{"formula": "ordered Cd0.75Hg0.25Te", "sg": "P-43m, cubic", "xc": "MACE-MPA-0 (machine-learned potential)", "ΔEf [eV per atom]": -0.4}
{"formula": "PdSbTe", "sg": "P213, cubic", "case": "Pt-on-Pd substitution, sublattice concentration 1/8", "xc": "MACE-MPA-0 (machine-learned potential)", "ΔE_sub [eV]": -0.2}
{"formula": "BaSeS", "sg": "Cc, monoclinic", "xc": "DFT (PBE)", "closest atom–atom distance [Å]": 2.296}
{"formula": "Sc2AsPO8", "sg": "I-4m2, tetragonal", "case": "neutral antisite As on the Sc sublattice (site 2 of 2), periodic cell with 36 atoms", "xc": "revTPSS", "calculated largest Eg near the Fermi energy [eV]": 3.296, "calculated occupied-unoccupied gap [eV]": 3.296}
{"formula": "TlScRbCsCl6", "sg": "F-43m, cubic", "xc": "DFT (PBEsol)", "maximum phonon frequency at Γ (simulation cell) [cm⁻¹]": 294.3}
{"formula": "Ni3S2", "sg": "R32", "case": "(0001) surface, 9.5 Å film", "xc": "DFT (PBE)", "average nearest-neighbor distance [Å]": 2.223, "separation of the film's two opposite outermost atomic planes [Å]": 8.445, "closest atom–atom distance [Å]": 2.177}
{"formula": "InScCdSe4", "sg": "P222, orthorhombic", "xc": "DFT (PBE)", "K0 [GPa]": 27}
{"formula": "Sc2Ge2S5", "sg": "P-3m1, trigonal", "xc": "DFT-LDA", "calculated lowest direct band-gap energy E_dir [eV]": 0.852}
{"formula": "(11-20) Al3PAsSb surface", "sg": "P3m1, trigonal", "case": "thickness t = 4.1 Å", "xc": "DFT-LDA", "EA [eV]": 3.9}
{"formula": "Hf3Se4Te2", "sg": "P-3m1", "case": "S substituting for Te, 1 in 8", "xc": "PBE+D3(BJ)", "cell parameter a [Å]": 3.742, "unit cell dimension c [Å]": 18.83, "⟨dNN⟩ (dopant site, 3-fold coordination) [Å]": 2.510, "volumetric strain based on volume per atom [%]": -0.793}
{"formula": "ScInAl2N4", "sg": "R3m", "case": "neutral N vacancy (next to 3 Al and 3 Sc), 32-atom cell, from the pure elements", "xc": "PET-MAD-S 1.6 (machine-learned potential)", "defect formation enthalpy ΔHf [eV]": 4.5}
{"formula": "AgAu5", "sg": "C2/m, monoclinic", "xc": "DFT-LDA", "near-Fermi-level density of states (DOS, window half-width ≈ 0.2 eV) [states/eV per atom]": 0.269}
{"formula": "2H graphite (C)", "case": "neutral single vacancy (site 1 of 2), periodic cell with 48 atoms", "xc": "SCC-DFTB+LJ (tight binding)", "remark": "doubtful: the moment doesn't fit the electron count, so bands are partly filled on this k-mesh", "cell spin magnetic moment [μ_B]": 2.121, "maximum site-projected spin moment [μ_B]": 0.517}
{"formula": "(11-20) ordered HgSe0.5Te0.5 surface", "sg": "R3m, rhombohedral", "case": "thickness t = 9.0 Å", "xc": "DFT (PBEsol)", "average nearest-neighbor distance [Å]": 2.650, "separation of the film's two opposite outermost atomic planes [Å]": 7.508, "closest atom–atom distance [Å]": 2.603}
{"formula": "MnAsO4", "sg": "Cmcm, orthorhombic", "xc": "DFT (PBE)", "near-Fermi-level density of states (DOS, window half-width ≈ 0.4 eV) [states/eV per atom]": 0.143, "maximum site-projected spin moment [μ_B]": 3.642}
{"formula": "SrBaNBr", "sg": "R3m, rhombohedral", "case": "C-on-N substitution, sublattice concentration 1/7", "xc": "PBE0", "remark": "doubtful", "calculated largest Eg near the Fermi energy [eV]": 2.255}
{"formula": "ordered W0.5Mo0.5Se2", "sg": "Pmmn, orthorhombic", "case": "atomically thin sheet, 2L", "xc": "DFT-LDA", "remark": "doubtful", "electron band mass [mₑ]": 0.90}
{"formula": "Mg2HgZnO4", "sg": "Amm2", "case": "(010) surface, 12.0 Å film", "xc": "r2SCAN meta-GGA", "calculated bandgap [eV]": 0.8}
{"formula": "Ru7CoGe4Si4", "sg": "P1, triclinic", "case": "distant pair", "xc": "DFT-LDA", "remark": "doubtful: it includes the strain energy of another functional's geometry", "pair association energy (negative favors association) [eV]": -0.063}
{"formula": "Mg2CdZnO4", "sg": "P4mm", "case": "(110) surface, 4.4 Å film", "xc": "DFT (PBE)", "average nearest-neighbor distance [Å]": 2.099, "separation of the film's two opposite outermost atomic planes [Å]": 2.478, "closest atom–atom distance [Å]": 2.050}
{"formula": "(100) rutile GeO2 surface", "case": "thickness t = 4.4 Å", "xc": "DFT (PBEsol)", "calculated bandgap [eV]": 2.7, "expt.": "bulk GeO2 (rutile, P42/mnm): band gap = 4.68 eV (10 K, optical absorption)"}
{"formula": "(110) TlMoCs2F6 surface", "sg": "Fm-3m, cubic", "case": "thickness t = 13.5 Å", "xc": "DFT (PBE)", "specific surface energy [J m-2]": 0.2}
{"formula": "ordered Hf0.5Ti0.5C", "sg": "R-3m, rhombohedral", "case": "B-on-C substitution, sublattice concentration 1/14", "xc": "r2SCAN meta-GGA", "near-Fermi-level density of states (DOS, window half-width ≈ 0.4 eV) [states/eV per atom]": 0.162}
{"formula": "GeSi2N4", "sg": "Pm, monoclinic", "case": "neutral vacant N site (site 2 of 8), periodic cell with 28 atoms", "xc": "DFT-LDA", "cell spin magnetic moment [μ_B]": 0.939, "maximum site-projected spin moment [μ_B]": 0.162}